First-principles data

L12 TiPd3 (No. 221) / rSCAN / VRH Poisson's ratio: 0.295 / polycrystalline P-wave velocity: 5.632 km s⁻¹ / aggregate shear-wave velocity V_S: 3.035 km s⁻¹ / Debye characteristic temperature from elastic data: 411.2 K
Ta2NbSi6 (No. 21), +2.4% [010] uniaxial strain, lateral dimensions fixed / r2SCAN / calculated energy band gap: 0.0 eV
ScInAl2O6 (R3) / MACE-MPA-0 (machine-learned potential) / atomic volume: 10 A^3/atom
ZrSiC2 (No. 156), (0001)-plane biaxial strain: -1.6% / PBEsol / calculated lowest direct bandgap: 0.881 eV
Ba3Si6N2O12 (No. 147), +1% uniaxial deformation along [1-100] / r2SCAN / atomic volume: 14 A^3/atom
HfPtS4 (P2/m) / PBE+D3(BJ) / directionally averaged hole effective mass (harmonic mean): 0.573 m0 / G_VRH: 25.67 GPa / polycrystalline Young's modulus (Hill): 63.90 GPa / VRH Poisson's ratio: 0.245
SrMn2SbBi (No. 156) / LDA / theoretical density: 6.957 g cm⁻³ / average nearest-neighbor distance: 2.696 Å / lattice parameter a: 4.329 Å / lattice parameter c: 7.769 Å / ⟨d_NN⟩ (Sr site, 6-fold coordination): 3.265 Å
lanthanum lutetium oxide (No. 11) / PBE / lattice parameter a: 5.881 Å / b: 3.753 Å / theoretical density: 8.230 g cm⁻³ / average nearest-neighbor distance: 2.242 Å / lattice parameter β (conventional cell): 90.90 °
NbW2Mo2 (No. 8), (001)-plane biaxial strain: +1.2% / r2SCAN / density of electronic states g(E) within roughly 0.2 eV on either side of the Fermi level: 0.437 states/eV per atom / strain energy per atom: 5.591 meV per atom / average of the two in-plane principal stresses (tension taken as positive): 4.790 GPa
La2Au2MgSn (No. 156) / PET-OMat-S (machine-learned potential) / G_VRH: 14.60 GPa / polycrystalline Young's modulus (Hill): 40.32 GPa / C11: 87.26 GPa / C12: 70.87 GPa / C13: 40.15 GPa / C33: 59.69 GPa
ordered InAs0.25P0.75 (No. 215) / PBE / heat of formation: -0.2 eV per atom
Au3AgSn4 (R3) / PBE / density of electronic states g(E) within roughly 0.2 eV on either side of the Fermi level: 0.457 states/eV per atom
rock-salt HgTe (Fm-3m), started as rocksalt / PBEsol / density of electronic states g(E) within roughly 0.4 eV on either side of the Fermi level: 0.524 states/eV per atom / G_VRH: 19.60 GPa / polycrystalline Young's modulus (Hill): 52.99 GPa / C11: 101.4 GPa / C12: 38.78 GPa / C44: 14.20 GPa [lab value: HgTe (F-43m): shear modulus 14.7 GPa, Young's modulus 39.4 GPa (290 K, Hill average from single-crystal stiffnesses)]
Cu2SSe (P-6m2) / r2SCAN+rVV10 / atomic volume: 16 A^3/atom
LiTaO3 (P4/mbm) / r2SCAN (remark: doubtful: it includes the strain energy of another functional's geometry) / energy relative to the R3c phase: 94.91 meV per atom
AlB2-type lutetium diboride (No. 191) / PET-MAD-S 1.6 (machine-learned potential) / atomic volume: 11 A^3/atom [lab value: volume 11.26 Å³/atom (diffraction)]